WC run on CaNi2Zn3 intermetallic (space group P6/mmm, No. 191), tin at the zinc position (SnZn) (site 1 of 2), 11.1% Sn finished: mean density of states in a window of roughly ±0.4 eV centred on EF = 0.514 states/eV per atom
HSE06 run on Ti2GaC MAX phase, vanadium at the titanium position, 1 in 16 finished: mean density of states in a window of roughly ±0.4 eV centred on EF = 0.263 states/eV per atom
r²SCAN run on Ti2PdCu2Zn2 intermetallic (space group R-3m, No. 166), neutral palladium on the zinc site (PdZn), 28-atom cell finished: mean density of states in a window of roughly ±0.4 eV centred on EF = 0.525 states/eV per atom, spin polarisation in the vicinity of the Fermi level = -0.02 %, net spin magnetic moment per cell = 4.801 Bohr magnetons, largest single-site spin moment (m_max) = 0.597 Bohr magnetons
r²SCAN run on calcium bismuth oxide Ca5Bi3O12 (space group P-62m, No. 189) finished: mean density of states in a window of roughly ±0.4 eV centred on EF = 0.141 states/eV per atom
r²SCAN run on La6Rh2CoPt intermetallic (space group R3, No. 146), neutral hydrogen in an interstitial position (H_i), 30-atom cell finished: mean density of states in a window of roughly ±0.4 eV centred on EF = 0.685 states/eV per atom
HSE12 run on CoPt3 intermetallic (space group Pm-3m, No. 221), chromium at the cobalt position (CrCo), 1 in 8 finished: mean density of states in a window of roughly ±0.4 eV centred on EF = 0.492 states/eV per atom, spin polarisation in the vicinity of the Fermi level = 1.83 %, largest single-site spin moment (m_max) = 3.541 Bohr magnetons
r²SCAN run on NiBi2O6 (space group Pnnm), neutral Ni interstitial, 36-atom cell (remark: doubtful) finished: mean density of states in a window of roughly ±0.4 eV centred on EF = 0.215 states/eV per atom, spin polarisation in the vicinity of the Fermi level = 5.60 %, net spin magnetic moment per cell = 3.679 Bohr magnetons, largest single-site spin moment (m_max) = 1.659 Bohr magnetons
TM run on Nb2Pt9Al intermetallic (space group P4/mmm, No. 123), zinc at the platinum position (ZnPt) (site 3 of 4), 1 in 18 finished: mean density of states in a window of roughly ±0.4 eV centred on EF = 0.772 states/eV per atom
BEEF-vdW run on ZnV2O4 (space group Fd-3m), Cu substituting for V, 1 in 8 (remark: not the ground state) finished: mean density of states in a window of roughly ±0.4 eV centred on EF = 0.548 states/eV per atom, spin polarisation in the vicinity of the Fermi level = 93.95 %, net spin magnetic moment per cell = 12 Bohr magnetons, largest single-site spin moment (m_max) = 1.751 Bohr magnetons
r²SCAN run on calcium rhodium palladium nitride Ca2RhPdN (space group P4/mmm, No. 123), carbon at the nitrogen position (CN), 1 in 6 finished: mean density of states in a window of roughly ±0.4 eV centred on EF = 0.407 states/eV per atom
optB88-vdW run on CuFeSb (space group R3m) finished: mean density of states in a window of roughly ±0.4 eV centred on EF = 0.620 states/eV per atom, spin polarisation in the vicinity of the Fermi level = -15.65 %, largest single-site spin moment (m_max) = 2.575 Bohr magnetons; vs experiment: CuFeSb (P4/nmm): ordered moment 1.5 μB (for Fe, neutron powder diffraction)
GGA-PBEsol run on CaAuAl2 intermetallic (space group Cmcm, No. 63), indium at the aluminum position (InAl), 1 in 16 finished: mean density of states in a window of roughly ±0.4 eV centred on EF = 0.324 states/eV per atom